Computed values

| Formula | Symmetry | System | Method | Calculated band gap [eV] | experiment |
|---|---|---|---|---|---|
| WCr$_{2}$ | Fd$\bar{3}$m, no. 227 | - | LDA | 0.00 | - |
| HfTiWAl$_{2}$Ga | Cm, no. 8 | 1 + 1 superlattice | r²SCAN | 0.00 | - |
| TaNbMn$_{2}$Ni$_{4}$ | P4/mmm, no. 123 | 1 + 1 superlattice | PBEsol+DMFT | 0.00 | - |
| VMo2Si3C6 | P3m1 | - | HSE | 0.00 | - |
| GdZr2Pd2 | I4/mmm | - | MVS | 0.00 | - |
| LaYAu$_{2}$O$_{4}$ | P$\bar{3}$m1, no. 164 | 1 + 1 superlattice | r²SCAN | 3.12 | - |
| Pt$_{2}$Pd$_{2}$SiGe | P4/nmm, no. 129 | 2 + 2 superlattice | r²SCAN | 0.00 | - |
| Hf$_{2}$Zr$_{2}$C$_{2}$SeS | P$\bar{6}$m2, no. 187 | 1 + 1 superlattice | r²SCAN+rVV10 | 0.00 | - |
| NiPdAl | P4/mbm, no. 127 | 1 + 1 superlattice | HSE | 0.00 | - |
| magnesium tin nitride | Cm, no. 8 | - | HSE | 1.73 | MgSnN2 (alloy, Fm-3m): band gap 2.3 eV |
| Fr2PtH2 | I4/mmm | - | DD-r²SCANH | 2.54 | - |
| Cu$_{2}$C$_{2}$N$_{2}$SeS | P3m1, no. 156 | 1 + 1 superlattice | HSE | 3.05 | - |
| TaNbS | P2$_{1}$/m, no. 11 | 2 + 2 superlattice | GAM | 0.00 | - |
| La$_{2}$AgAuO$_{4}$ | P$\bar{1}$, no. 2 | 1 + 1 superlattice | r²SCAN | 2.08 | - |
| Cu$_{6}$InSn | P4/nmm, no. 129 | 2 + 2 superlattice | HSE | 0.00 | - |
| Ca$_{2}$In$_{2}$S$_{5}$ | - | atomically thin sheet | r²SCAN+rVV10 | 1.36 | - |
| In2O3 | P-3m1 | - | DSH | 2.65 | In2O3 (bixbyite, Ia-3): band gap 2.93 eV |
| WIr$_{4}$ | I4/m, no. 87 | - | GGA-PBEsol | 0.00 | - |
| Mg$_{4}$ZnSiAl$_{4}$ | Pmmm, no. 47 | 1 + 1 superlattice | GGA-PBEsol | 0.00 | - |
| BaSrIn$_{2}$Sn$_{2}$H$_{2}$ | Pc, no. 7 | 2 + 2 superlattice | B3LYP | 1.26 | - |
| Ti2Rh | C2/m | - | HISS | 0.00 | Ti2Rh (phase not stated): band gap 0 eV (a metal, no gap) |
| Mg$_{2}$Cd$_{2}$Hg$_{2}$S$_{4}$TeSe | Cm, no. 8 | 2 + 2 superlattice | vdW-DF-cx | 0.84 | - |
| La2PdPtGe4 | C2/m | 2 + 2 superlattice | GGA-PBEsol | 0.00 | - |
| rock-salt CaO | Fm-3m | - | r²SCAN | 4.20 | band gap 7.0 eV |